DFT results

[PET-OMAD-S (machine-learned potential)] stishovite (SiO2), at 16 gigapascals (remark: without LO-TO splitting): maximum zone-center phonon frequency (no LO-TO splitting) = 976 cm⁻¹; vs observed: SiO2 (rutile (stishovite), P42/mnm) at ambient pressure: highest zone-centre phonon 967 cm⁻¹ (Raman scattering)
[PBE0] ScGaN2 [P3m1]: calculated bandgap = 4.2 eV